Ir2O3 (Pbcn) by r2SCAN meta-GGA → magnetic moment per atom 0.0 Bohr magnetons per atom
Au2MnAl (Cmmm) by r2SCAN meta-GGA → magnetic moment per atom 0.0 Bohr magnetons per atom [expt.: Au2MnAl (L2_1, Fm-3m): saturation moment per atom = 1.05 μB]
ScTa4N5 (I4/m) by r2SCAN meta-GGA → magnetic moment per atom 0.0 Bohr magnetons per atom
KLuHgTe3 (R-3m) by r2SCAN meta-GGA → magnetic moment per atom 0.0 Bohr magnetons per atom
Sr2CoH5 (I4mm) by r2SCAN+rVV10 → magnetic moment per atom 0.0 Bohr magnetons per atom
LuAsS (P4/nmm) by r2SCAN meta-GGA → magnetic moment per atom 0.0 Bohr magnetons per atom
CoAlCrO4 (Imma) by r2SCAN+U → magnetic moment per atom 0.0 Bohr magnetons per atom
Fe4Co5Ge3 (I-4m2) by r2SCAN meta-GGA → magnetic moment per atom 1.4 Bohr magnetons per atom
NaBaP (P-62m) by DFT (PBE) → magnetic moment per atom 0.0 Bohr magnetons per atom
Y2Co3Sn (P63/mmc) by DFT (PBEsol) → magnetic moment per atom 0.0 Bohr magnetons per atom
BaAl3Si3 (Pm-3n) by r2SCAN meta-GGA → magnetic moment per atom 0.0 Bohr magnetons per atom
Ba2NI (P-3m1) by r2SCAN+rVV10 → magnetic moment per atom 0.0 Bohr magnetons per atom
CoNiSi (Pnma) by r2SCAN meta-GGA → magnetic moment per atom 0.2 Bohr magnetons per atom
TlBiO2 (Pmc2_1) by r2SCAN+rVV10 → magnetic moment per atom 0.0 Bohr magnetons per atom
Co3Al3Si4 (Im-3m) by r2SCAN meta-GGA → magnetic moment per atom 0.0 Bohr magnetons per atom
Cs2GeI2Cl4 (I4/mmm) by r2SCAN+rVV10 → magnetic moment per atom 0.0 Bohr magnetons per atom
La3O4Br (Cmcm) by r2SCAN+rVV10 → magnetic moment per atom 0.0 Bohr magnetons per atom
BaLaCo2O5 (Pmma) by r2SCAN+U → magnetic moment per atom 0.0 Bohr magnetons per atom
VNi2Sb2 (I-42d) by r2SCAN+rVV10 → magnetic moment per atom 0.0 Bohr magnetons per atom
LiMg2Ni3 (R-3m) by DFT (PBE) → magnetic moment per atom 0.0 Bohr magnetons per atom
U2W2C3 (C2/m) by r2SCAN meta-GGA → magnetic moment per atom 0.0 Bohr magnetons per atom
Li3CrV2O6 (C2/m) by r2SCAN+U → magnetic moment per atom 0.0 Bohr magnetons per atom
CaFe2O4 (P21) by r2SCAN+U → magnetic moment per atom 0.0 Bohr magnetons per atom
Na2CaZrF8 (I-4) by PBE0 → magnetic moment per atom 0.0 Bohr magnetons per atom
KNiFeCl6 (P21/m) by r2SCAN+U+rVV10 → magnetic moment per atom 0.0 Bohr magnetons per atom
NaZrSe2 (R-3m) by HSE06 hybrid DFT → magnetic moment per atom 0.0 Bohr magnetons per atom
MgMn6Ge6 (Cmmm) by r2SCAN meta-GGA (remark: the magnetic order is undecided) → magnetic moment per atom 0.0 Bohr magnetons per atom [expt.: MgMn6Ge6 (P6/mmm): saturation moment per atom = 0.9385 μB (polycrystal, in a saturating field, 5 K, magnetisation at 9 T)]
Hg2CrMoF6 (I4/mmm) by DFT (PBE) → magnetic moment per atom 0.0 Bohr magnetons per atom
NaBi3O6 (C2/m) by rev-vdW-DF2 → magnetic moment per atom 0.0 Bohr magnetons per atom
BaFe2O2S2 (C2/m) by r2SCAN meta-GGA → magnetic moment per atom 0.0 Bohr magnetons per atom
GdMgN2 (R-3m) by DFT (PBE) → magnetic moment per atom 1.5 Bohr magnetons per atom
Si7O5(BO3)6 (P1) by r2SCAN meta-GGA → magnetic moment per atom 0.0 Bohr magnetons per atom